Calculated properties

Task: estimate the DFT-LDA result for ordered ZnS$_{0.5}$Te$_{0.5}$ (R3m, no. 160) (under uniaxial strain of -1.5% in the [0001] direction).
Answer: mean electron mass 0.12 electron masses

Task: estimate the DFT (PBEsol) result for B1 FRb (under an applied pressure of 3 GPa).
Answer: mean electron mass 0.45 electron masses

Task: estimate the DFT (PBEsol) result for InAl2Sb3 (I-4m2).
Answer: mean electron mass 0.05 electron masses

Task: estimate the rSCAN result for zinc blende CdSe (F$\bar{4}$3m, no. 216) (+2.4% biaxial strain parallel to (111)).
Answer: mean electron mass 0.09 electron masses
Experimentally, CdSe (F-43m) has an electron mass of 0.119 m_e (film, doped, 10.5 nm, 4.2 K, cyclotron resonance).

Task: estimate the DFT (PBEsol) result for ordered ZnSe$_{0.5}$Te$_{0.5}$ (P$\bar{4}$m2, no. 115) (under uniaxial strain of +1% in the [001] direction).
Answer: mean electron mass 0.08 electron masses

Task: estimate the r2SCAN+D3(BJ) result for rock salt AgCl (Fm$\bar{3}$m, no. 225).
Answer: mean electron mass 0.28 electron masses
In the lab, AgCl (Fm-3m) shows an electron mass of 0.43 m_e (polaron).

Q: What does DFT-LDA give for CaO?
A: The mean electron mass is 0.53 electron masses.
Experiment gives CaO (phase not stated) an electron mass of 0.68 m_e (700 to 800 K, polaron, Hall mobility).

Q: What does r2SCAN+D3(BJ) give for CaCd2P2 (P-3m1)?
A: The mean electron mass is 0.15 electron masses.

Q: What does DFT (PBE) give for N$_{2}$SiZn (P3m1, no. 156) (-1% biaxial strain parallel to (10$\bar{1}$0))?
A: The mean electron mass is 0.23 electron masses.

Q: What does DFT (PBE) give for CdTe (-1.5% biaxial strain parallel to (110))?
A: The mean electron mass is 0.07 electron masses.
Experiment gives unstrained CdTe (F-43m) an electron mass of 0.1 m_e (298 K).

Task: estimate the mBJ result for zinc blende BN (+3% biaxial strain parallel to (110)).
Answer: mean electron mass 0.41 electron masses

Q: What does DFT (PBEsol) give for β-Li3N (P63/mmc)?
A: The mean electron mass is 0.33 electron masses.

Task: estimate the DFT (PBEsol) result for rock salt BaS (+2% biaxial strain parallel to (001)) (remark: doubtful).
Answer: mean electron mass 0.43 electron masses

Task: estimate the GLLB-SC result for vacancy-ordered double perovskite Cl$_{6}$Cs$_{2}$Sn (under an applied pressure of 6 GPa).
Answer: mean electron mass 0.41 electron masses

Task: estimate the DFT (PBEsol) result for CdZn2SSe2 (I-4m2).
Answer: mean electron mass 0.10 electron masses

Task: estimate the LDA (VWN) result for wurtzite AlN (P63mc) (+4.5% biaxial strain in the (0001) plane).
Answer: mean electron mass 0.28 electron masses

Q: What does rev-vdW-DF2 give for wurtzite SZn (P6$_{3}$mc, no. 186) (biaxially strained by -3% in the (11$\bar{2}$0) plane, cell otherwise fixed)?
A: The mean electron mass is 0.19 electron masses.
When unstrained SZn (P63mc) is measured, the electron mass is 0.28 m_e (experimental value quoted from Madelung's 1992 compilation).

Q: What does DFT (PBE) give for ordered Ga$_{0.5}$Sc$_{0.5}$N (R3m, no. 160) (lattice fixed to that of GaAlN$_{2}$)?
A: The mean electron mass is 0.26 electron masses.

Task: estimate the WC result for KS$_{2}$Y (R$\bar{3}$m, no. 166).
Answer: mean electron mass 0.55 electron masses

Q: What does DFT (PBEsol) give for 3C-SiC (F-43m) (-1% uniaxial strain along [110])?
A: The mean electron mass is 0.29 electron masses.
As measured, unstrained SiC (3C, F-43m) has an electron mass of 0.32 m_e (conductivity).

Task: estimate the revPBE+D3(BJ) result for OZn (F$\bar{4}$3m, no. 216) (under an applied pressure of 6 GPa).
Answer: mean electron mass 0.15 electron masses
In experiments on OZn (P63mc) at ambient pressure, the electron mass is 0.27 m_e (mean value).

Task: estimate the GFN1-xTB (tight binding) result for cubic AsB (F$\bar{4}$3m, no. 216) (+3% biaxial strain parallel to (001)).
Answer: mean electron mass 0.39 electron masses

Task: estimate the mBJ result for AlAsB$_{2}$P$_{2}$ (I$\bar{4}$m2, no. 119) (remark: doubtful).
Answer: mean electron mass 0.36 electron masses

Q: What does PBE+D3 give for Na2HgO2 (I4/mmm) (-4.5% biaxial strain in the (001) plane, other dimensions held) (remark: doubtful)?
A: The mean electron mass is 0.53 electron masses.

Q: What does DFT (PBE) give for GaP (remark: doubtful)?
A: The mean electron mass is 0.19 electron masses.
Measurements on it find an electron mass of 0.25 m_e (n-type, cyclotron mass, B along [100], pulsed-field cyclotron resonance).

Q: What does DFT (PBEsol) give for Ga$_{3}$GeH$_{3}$Si$_{2}$Sr$_{3}$ (R3, no. 146)?
A: The mean electron mass is 0.28 electron masses.

Task: estimate the PBE+D3(BJ) result for NaCl-type BaTe (under uniaxial strain of -0.75% in the [110] direction) (remark: doubtful).
Answer: mean electron mass 0.37 electron masses

Task: estimate the DFT (PBE) result for Na$_{8}$OS$_{3}$ (Pm$\bar{3}$m, no. 221).
Answer: mean electron mass 0.30 electron masses

Task: estimate the DFT (PBEsol) result for c-BP (under an applied pressure of 4 GPa).
Answer: mean electron mass 0.31 electron masses
When BP (zincblende, F-43m) at ambient pressure is measured, the electron mass is 0.67 m_e (300 K).

Q: What does DFT (PBEsol) give for BiCs$_{3}$ (Fm$\bar{3}$m, no. 225)?
A: The mean electron mass is 0.12 electron masses.

Q: What does DFT-LDA give for ClF$_{3}$K$_{4}$ (Pm$\bar{3}$m, no. 221)?
A: The mean electron mass is 0.51 electron masses.

Task: estimate the rev-vdW-DF2 result for PbFI (P4/nmm).
Answer: mean electron mass 0.38 electron masses